Computed values

V3PtN (space group Pm-3m); DFT-PBEsol; unit-cell parameter a 3.888 Å; crystal density 10.23 g/cm³; average nearest-neighbor distance ⟨dNN⟩ 2.105 Å
FeCo2Ga (space group #225), +0.8% biaxial strain parallel to (001); PET-OMat-S (machine-learned potential); lowest ω_opt(Γ) (< 0 if imaginary) 203.7 cm^-1
NiAuCu2 (space group #160); N12; enthalpy of formation 0.09 eV/atom
CdMgS2 (space group #31); DFT-r2SCAN; ε(0) 7.5
LiNaAl2S4 (space group #82); PET-MAD-S 1.6 (machine-learned potential); enthalpy of formation -1.46 eV/atom
BaAg2SiTe3Se (space group #8); DFT-PBEsol; highest zone-center phonon frequency of the computed cell 390.1 cm^-1
wolframite-type indium orthovanadate; DFT-r2SCAN; minimum nearest-neighbour distance for In 2.080 Å
orthorhombic NiGe (space group Pnma); PET-OMAD-S (machine-learned potential); cell volume per atom 13.1 A^3/atom; vs lab value: volume = 13.40 Å³/atom (diffraction)
nickel(II) selenide (NiSe) (space group #166); BEEF-vdW (remark: without LO-TO splitting); ω_max(Γ) 255 cm^-1
GaNbO4 (space group C2/m); DFT (LDA); cell volume per atom 12.2 A^3/atom; vs lab value: GaNbO4 (C2): volume = 12.59 Å³/atom (diffraction)
barium triselenide (BaSe3) (space group #113), +1.2% axial strain in the [100] direction; DFT-PBEsol (remark: without LO-TO splitting); ω_max(Γ) 242 cm^-1
PtTe2 (space group I4/mmm); r2SCAN+rVV10; cell volume per atom 26.3 A^3/atom; vs lab value: PtTe2 (P-3m1): volume = 24.43 Å³/atom (diffraction)